Calculated properties

Compound, Space group, System, observed, Functional, Remark, Result
TiCoSi, No. 189, -1.2% biaxial strain in the (11-20) plane, -, DFT (PBE), -, lattice constant a 5.983 Å; lattice constant c 3.668 Å; density 5.845 g/cm³; mean distance to the nearest neighbour 2.397 Å; shortest distance from Ti to its first shell of neighbours 2.549 Å; longest distance from Ti to its first shell of neighbours 3.119 Å
CuAu-ordered Ga2PAs, No. 115, +1% biaxial strain in the (001) plane, -, DFT (PBE), -, lattice constant a 4.017 Å; lattice constant c 5.577 Å; density 4.528 g/cm³; mean distance to the nearest neighbour 2.430 Å; shortest distance from P to its first shell of neighbours 2.416 Å; longest distance from P to its first shell of neighbours 2.416 Å
CaCdGeP2, No. 186, -, -, DFT (PBEsol), -, lattice constant a 3.957 Å; lattice constant c 16.71 Å; density 4.208 g/cm³; mean distance to the nearest neighbour 2.570 Å; shortest distance from Cd to its first shell of neighbours 2.510 Å; longest distance from Cd to its first shell of neighbours 2.647 Å
Mn3CoCu2Al6, No. 123, at 20 GPa, -, DFT (PBEsol), -, lattice constant a 2.747 Å; lattice constant c 17.84 Å; density 6.322 g/cm³; mean distance to the nearest neighbour 2.435 Å; shortest distance from Al to its first shell of neighbours 2.381 Å; longest distance from Al to its first shell of neighbours 2.752 Å
Ti2IrPdSi4, No. 6, +3% biaxial strain in the (001) plane, -, DFT (r2SCAN), -, lattice constant a 4.918 Å; lattice constant b 4.014 Å; lattice constant c 6.091 Å; density 7.119 g/cm³; mean distance to the nearest neighbour 2.464 Å; shortest distance from Si to its first shell of neighbours 2.421 Å
RuAl2, No. 139, +1% biaxial strain in the (001) plane, unstrained RuAl2 (Fddd): density = 6.206 g/cm³ (X-ray), DFT (PBEsol), -, lattice constant a 3.158 Å; lattice constant c 8.363 Å; density 6.172 g/cm³; mean distance to the nearest neighbour 2.604 Å; shortest distance from Ru to its first shell of neighbours 2.604 Å; longest distance from Ru to its first shell of neighbours 3.158 Å
Pb2ZrTiO6, No. 25, -3% uniaxial strain along [010], -, DFT (PBEsol), -, lattice constant a 4.015 Å; lattice constant b 7.702 Å; lattice constant c 4.389 Å; density 7.947 g/cm³; mean distance to the nearest neighbour 2.026 Å; shortest distance from Zr to its first shell of neighbours 1.960 Å
Pt4SiGe3, No. 6, -, -, DFT (PBEsol), -, lattice constant a 5.709 Å; lattice constant b 3.670 Å; lattice constant c 6.058 Å; density 13.43 g/cm³; mean distance to the nearest neighbour 2.465 Å; β of the conventional cell 90.17 °
Pt3PdGeSi3, No. 6, +1.6% biaxial strain in the (001) plane, -, DFT (PBE), -, lattice constant a 5.771 Å; lattice constant b 3.697 Å; lattice constant c 5.974 Å; density 11.06 g/cm³; mean distance to the nearest neighbour 2.459 Å; shortest distance from Si to its first shell of neighbours 2.427 Å
La2PbSnS6, No. 14, -2.4% uniaxial strain along [100], -, DFT (PBEsol), -, lattice constant a 9.534 Å; lattice constant b 6.738 Å; lattice constant c 7.551 Å; density 5.451 g/cm³; mean distance to the nearest neighbour 2.653 Å; shortest distance from Sn to its first shell of neighbours 2.481 Å
Sr5Mn14B6C4, No. 69, -, -, DFT (PBE), -, lattice constant a 5.349 Å; lattice constant b 9.495 Å; lattice constant c 28.34 Å
SnGe, Imm2, -, -, DFT (r2SCAN), -, lattice constant a 4.324 Å; lattice constant b 4.334 Å; lattice constant c 18.46 Å; density 5.509 g/cm³; mean distance to the nearest neighbour 2.616 Å
WNbS3Te, No. 187, -0.8% uniaxial strain along [11-20], -, PBE+D3(BJ), -, lattice constant a 3.247 Å; lattice constant c 25.40 Å; density 7.207 g/cm³; mean distance to the nearest neighbour 2.524 Å; shortest distance from Nb to its first shell of neighbours 2.450 Å; longest distance from Nb to its first shell of neighbours 2.806 Å
MgCdHg3ZnTe6, No. 1, +1.2% uniaxial strain along [010], -, DFT (r2SCAN), -, lattice constant a 7.496 Å; lattice constant b 8.001 Å; lattice constant c 7.901 Å; density 6.376 g/cm³; mean distance to the nearest neighbour 2.753 Å; shortest distance from Mg to its first shell of neighbours 2.779 Å
FeB-type TiSi, Pnma, -1.2% uniaxial strain along [100], "TiSi (Pnma): a = 6.55, b = 3.64, c = 4.99 Å (published cell of synthetic TiSi, on the paper's own axes); unstrained TiSi (FeB type, Pnma): density = 4.34 g/cm³", DFT (LDA), -, lattice constant a 6.333 Å; lattice constant b 3.612 Å; lattice constant c 4.941 Å; density 4.463 g/cm³; mean distance to the nearest neighbour 2.454 Å; shortest distance from Ti to its first shell of neighbours 2.527 Å
SrCr9P5, No. 194, -, -, DFT (PBE), -, lattice constant a 6.919 Å; lattice constant c 10.14 Å
cinnabar (HgS), P3221, -3% biaxial strain in the (0001) plane, "unstrained HgS (cinnabar, P3121): a = 4.15, c = 9.5 Å", PBE+D3(BJ), doubtful, lattice constant a 4.040 Å
InAl3N4, No. 156, -3.6% uniaxial strain along [0001], -, DFT (PBEsol), -, lattice constant a 3.238 Å; lattice constant c 10.09 Å; density 4.565 g/cm³; mean distance to the nearest neighbour 1.895 Å; shortest distance from Al to its first shell of neighbours 1.857 Å; longest distance from Al to its first shell of neighbours 1.935 Å
RbFeMo2O8, No. 164, -3% uniaxial strain along [1-100], "unstrained RbFeMo2O8 (P-3m1): a = 5.69, c = 7.48 Å", DFT (LDA), -, lattice constant a 5.393 Å; lattice constant c 7.403 Å; density 4.032 g/cm³; mean distance to the nearest neighbour 1.852 Å; shortest distance from O to its first shell of neighbours 1.726 Å; longest distance from O to its first shell of neighbours 1.846 Å
W3Al, Immm, +3.6% uniaxial strain along [001], -, DFT (PBE), -, lattice constant a 3.148 Å; lattice constant b 4.442 Å; lattice constant c 9.171 Å; density 14.98 g/cm³; mean distance to the nearest neighbour 2.709 Å; shortest distance from Al to its first shell of neighbours 2.722 Å
Gd4Zn5Ge6, No. 36, -, "a = 4.249, b = 18.663, c = 15.423 Å (diffraction, on the paper's own axes)", PBE+U, -, lattice constant a 4.281 Å; lattice constant b 18.76 Å; lattice constant c 15.49 Å
LaRh3Ga2, No. 191, +2% biaxial strain in the (0001) plane, -, DFT (PBEsol), -, lattice constant a 5.684 Å; lattice constant c 3.749 Å; density 9.294 g/cm³; mean distance to the nearest neighbour 2.623 Å; shortest distance from Ga to its first shell of neighbours 2.491 Å; longest distance from Ga to its first shell of neighbours 2.491 Å
YScAuGa, No. 215, at 1.5 GPa, -, DFT (PBEsol), -, lattice constant a 6.859 Å; density 8.244 g/cm³; mean distance to the nearest neighbour 2.934 Å; shortest distance from Y to its first shell of neighbours 2.924 Å; longest distance from Y to its first shell of neighbours 3.017 Å; change in volume -1.568 %
ilmenite-type LiNbO3, R-3, at 4 GPa, "LiNbO3 (R-3) at ambient pressure: a = 5.212, c = 14.356 Å (diffraction); LiNbO3 (R3c) at ambient pressure: density = 4.64 g/cm³ (298 K)", DFT (PBEsol), -, lattice constant a 5.146 Å; lattice constant c 13.82 Å; density 4.647 g/cm³; mean distance to the nearest neighbour 1.922 Å; shortest distance from O to its first shell of neighbours 1.882 Å; longest distance from O to its first shell of neighbours 2.191 Å